Computed values

ordered TaGa<sub>0.75</sub>Al<sub>0.25</sub> (space group No. 25), [001] axis strained uniaxially by +0.5% by r2SCAN → DOS near E<sub>F</sub> (about ±0.2 eV) 0.224 states/eV per atom, strain energy E<sub>s</sub> 0.308 meV/atom, longitudinal stress in uniaxial tension (+) or compression (−) 1.183 GPa
Mo<sub>3</sub>SiC (space group No. 63), in the Ta<sub>3</sub>SiC lattice by optB88-vdW → DOS near E<sub>F</sub> (about ±0.2 eV) 0.783 states/eV per atom
GdO<sub>2</sub> (space group No. 225) by PBEsol+SOC → DOS near E<sub>F</sub> (about ±0.2 eV) 0.730 states/eV per atom, largest local magnetic moment (spin contribution) 6.587 μB, largest orbital moment magnitude on any atom 0.034 μB, E − E(C2/m) 177.4 meV/atom
Hf<sub>5</sub>CoZn<sub>4</sub> (space group No. 123) by LDA → DOS near E<sub>F</sub> (about ±0.2 eV) 0.489 states/eV per atom
Sb<sub>2</sub>CuTe<sub>4</sub> (space group No. 156), in the Sb<sub>2</sub>AgTe<sub>4</sub> lattice by LDA → DOS near E<sub>F</sub> (about ±0.2 eV) 0.469 states/eV per atom
Hf<sub>2</sub>O (space group No. 136) by HISS → DOS near E<sub>F</sub> (about ±0.2 eV) 0.288 states/eV per atom
HfSi (space group Fm-3m) by HSE06 → DOS near E<sub>F</sub> (about ±0.2 eV) 0.192 states/eV per atom, mean Fermi speed 5.826 10⁵ m/s
Sc2Pd2Pb (space group P4/mbm), +3% biaxial strain in the (110) plane by LDA → DOS near E<sub>F</sub> (about ±0.2 eV) 0.604 states/eV per atom
Ba<sub>3</sub>Zn<sub>2</sub>Sn<sub>4</sub> (space group No. 12), (001) biaxial strain, ε = -1% by r2SCAN → DOS near E<sub>F</sub> (about ±0.2 eV) 0.262 states/eV per atom, strain energy E<sub>s</sub> 1.959 meV/atom, mean biaxial stress (tension positive) -0.950 GPa
B2 RuGa (space group Pm-3m), -0.75% biaxial strain in the (001) plane by TM → DOS near E<sub>F</sub> (about ±0.2 eV) 0.862 states/eV per atom, mean Fermi speed 4.931 10⁵ m/s, strain energy E<sub>s</sub> 1.897 meV/atom, mean biaxial stress (tension positive) -2.995 GPa
Fe3Al (space group Fm-3m), +1.5% uniaxial strain along [110], other dimensions held by PBEsol+SOC → DOS near E<sub>F</sub> (about ±0.2 eV) 0.884 states/eV per atom, largest local magnetic moment (spin contribution) 2.332 μB, largest orbital moment magnitude on any atom 0.064 μB [experiment: unstrained Fe3Al (Fm-3m): ordered moment = 1.5 μB (for Fe)]
ScRh<sub>3</sub>B (space group No. 221) by PBEsol → DOS near E<sub>F</sub> (about ±0.2 eV) 0.628 states/eV per atom
Fe<sub>3</sub>Pt<sub>4</sub>Ga (space group No. 47) by r2SCAN → DOS near E<sub>F</sub> (about ±0.2 eV) 0.501 states/eV per atom, spin polarization near E<sub>F</sub> -55.26 %, largest local magnetic moment (spin contribution) 3.343 μB, M<sub>orb</sub> for the most magnetic atomic species 0.064 μB
LuMn<sub>2</sub>Sn<sub>2</sub> (space group No. 139) by PBEsol+U (remark: not the ground state) → DOS near E<sub>F</sub> (about ±0.2 eV) 1.030 states/eV per atom, largest local magnetic moment (spin contribution) 3.043 μB
Ni3Au2Zn3 (space group P-4m2), +0.75% uniaxial strain along [001] by WC → DOS near E<sub>F</sub> (about ±0.2 eV) 0.412 states/eV per atom
C54-TiSi<sub>2</sub>, +0.75% [100]/[001] shear strain by MS-B86bl → DOS near E<sub>F</sub> (about ±0.2 eV) 0.354 states/eV per atom, strain energy E<sub>s</sub> 0.275 meV/atom, shearing stress (τ) 0.809 GPa